First-principles data

Q: What does r2SCAN meta-GGA give for Hg2SnSe2Te in P3m1, no. 156 (at 1.5 GPa) (remark: doubtful)?
A: The density of states within about 0.2 eV of the Fermi energy is 0.211 states/eV per atom.

Task: estimate the LAK result for ordered CsSn0.5Ge0.5I3 in P4/m, no. 83 (ε_[001] = -3%, uniaxial) (remark: doubtful: it includes the strain energy of another functional's geometry).
Answer: E(ε) − E(0) 8.320 meV per atom

Q: What does DFT (PBEsol) give for LaIn2N3 in P-3m1, no. 164 (lattice fixed to that of LaSc2N3)?
A: The mean NN distance is 2.340 angstrom and the mean distance between the indium site and the 6 closest atoms is 2.320 angstrom.

Task: estimate the PET-OMat-S (machine-learned potential) result for Ta2Si (ditantalum silicide) in I4/mcm, no. 140.
Answer: cell volume per atom 16.2 A^3/atom

Task: estimate the SCAN result for MgIn3 in Pm-3m, no. 221 (remark: doubtful: it includes the strain energy of another functional's geometry).
Answer: formation energy -0.11 eV per atom

Q: What does DFT (PBE) give for Li8Se3O in Pm-3m, no. 221 (remark: doubtful: the cell is unstable against strain in DFT)?
A: The C11 is 83.91 GPa, the C12 is 16.44 GPa and the C44 is -54.92 GPa.

Q: What does DFT (PBE) give for AlNbO4 (aluminum orthoniobate) in P-4m2, no. 115 (at 2 GPa)?
A: The cell volume per atom is 9.9 A^3/atom.

Task: estimate the DFT (PBEsol) result for BaAl2ZrO6 in P4/mmm, no. 123 (remark: doubtful: it includes the strain energy of another functional's geometry).
Answer: formation energy -2.93 eV per atom

Task: estimate the r2SCAN meta-GGA result for GeC5 in P3m1 (-1.2% biaxial strain in the (0001) plane).
Answer: effective mass of electrons 0.43 m₀

Q: What does DFT (PBEsol) give for ordered Cd0.5Zn0.5F2 in Cmmm, no. 65 (ε_[100] = -3%, uniaxial)?
A: The lowest optical phonon frequency at Γ (imaginary shown as negative) is -38.69 1/cm, the direction-averaged optical dielectric constant is 2.620 and the directionally averaged long-wavelength refractive index is 1.619.

Q: What does DFT (PBEsol) give for Zr2Rh in I4/mcm, no. 140 (-2.25% (001) biaxial strain) (remark: without LO-TO splitting)?
A: The highest Γ-point phonon frequency is 211 1/cm.

Task: estimate the DFT (PBEsol) result for La2O2Se (lanthanum oxyselenide) in P-3m1, no. 164 (ε_[0001] = -2%, uniaxial).
Answer: a-axis lattice constant 4.075 angstrom, lattice parameter c 6.955 angstrom, D_calc 6.454 g cm⁻³, mean NN distance 2.505 angstrom, min. O–1NN distance 2.360 angstrom and longest O–neighbour distance in the first coordination sphere 2.430 angstrom
In experiments on unstrained La2O2Se (P-3m1), a = 4.07, c = 7.124 Å (diffraction).

Task: estimate the optB88-vdW result for AlPt3 in Pm-3m, no. 221.
Answer: density of states within about 0.2 eV of the Fermi energy 0.729 states/eV per atom and Fermi-surface average of vF 3.861 10⁵ m/s

Q: What does DFT (PBEsol) give for TiTa5C6 in P-3m1, no. 164?
A: The D_calc is 13.12 g cm⁻³, the mean NN distance is 2.207 angstrom, the a-axis lattice constant is 3.130 angstrom, the lattice parameter c is 15.29 angstrom and the mean distance between the titanium site and the 6 closest atoms is 2.187 angstrom.

Task: estimate the PET-OMat-S (machine-learned potential) result for D03 trimanganese silicide.
Answer: formation energy -0.38 eV per atom
In the lab, it shows a formation enthalpy of -137 kJ/mol (298 K).

Task: estimate the DFT (PBEsol) result for ordered Cd0.5Zn0.5O in P3m1, no. 156 (-1.5% (0001) biaxial strain).
Answer: cell volume per atom 13.7 A^3/atom

Q: What does rigid-ion Morse (force field) give for rutile TiO2 in P42/mnm (-1.5% biaxial strain in the (100) plane)?
A: The lowest optical phonon frequency at Γ (imaginary shown as negative) is 221.3 1/cm.

Q: What does DFT (PBE) give for LaScO3 in R-3c (remark: doubtful)?
A: The effective mass of electrons is 1.25 m₀.

Task: estimate the PET-OMat-S (machine-learned potential) result for Dy2IrNi in Fm-3m (+0.5% uniaxial strain along [001]).
Answer: cell volume per atom 19.7 A^3/atom

Task: estimate the WC result for Sc4AlN5 in Immm.
Answer: calculated lowest direct band-gap energy E_dir 0.742 eV

Q: What does GW (G₀W₀@PBEsol) give for BaPbF4 in R-3m, no. 166?
A: The calculated VBM–CBM gap is 7.01 eV.

Q: What does PET-MAD-S 1.6+D3(BJ) (machine-learned potential) give for ordered NaCl0.8Br0.2 in R-3m, no. 166 (+1.2% (0001) biaxial strain)?
A: The E(ε) − E(0) is 0.875 meV per atom and the average in-plane stress (tensile positive) is 0.518 GPa.

Q: What does DFT (PBE) give for TiVO4 in Cmmm, no. 65 (+3% (001) biaxial strain)?
A: The spin polarization around the Fermi energy is 99.01 %, the largest on-site spin moment is 0.986 Bohr magnetons, the E(ε) − E(0) is 17.81 meV per atom and the average in-plane stress (tensile positive) is 8.967 GPa.

Q: What does r2SCAN meta-GGA give for CsGaO2 in P4/mmm, no. 123?
A: The density of states within about 0.2 eV of the Fermi energy is 0.157 states/eV per atom and the Fermi-surface average of vF is 2.880 10⁵ m/s.

Task: estimate the PET-OMAD-S (machine-learned potential) result for Ge2SiN4 in R3m, no. 160.
Answer: formation energy -0.45 eV per atom

Q: What does DFT-LDA give for wurtzite gallium(III) antimonide?
A: The cell volume per atom is 28.0 A^3/atom.

Task: estimate the PBE+D3(BJ) result for AuCuSn2 in P-31m, no. 162.
Answer: formation energy -0.06 eV per atom

Q: What does DFT (PBE) give for Na3PS2Se2 in Fmm2?
A: The B0 is 21 GPa.

Task: estimate the MACE-MPA-0 (machine-learned potential) result for Sn2Sb2O7 in P21/c (remark: without LO-TO splitting).
Answer: highest Γ-point phonon frequency 801 1/cm

Task: estimate the PBE+D3(BJ) result for VSnSe4 in P3m1 (-2% biaxial strain in the (0001) plane).
Answer: net magnetization 0.18 μB/atom

Q: What does r2SCAN meta-GGA give for ZrSi5N8 in R-3m?
A: The harmonic average of the effective mass of holes over crystal directions is 0.645 m₀.

Q: What does WC give for cubic lanthanum aluminium oxide (ε_[110] = -3%, uniaxial) (remark: doubtful)?
A: The harmonic average of the effective mass of holes over crystal directions is 0.905 m₀.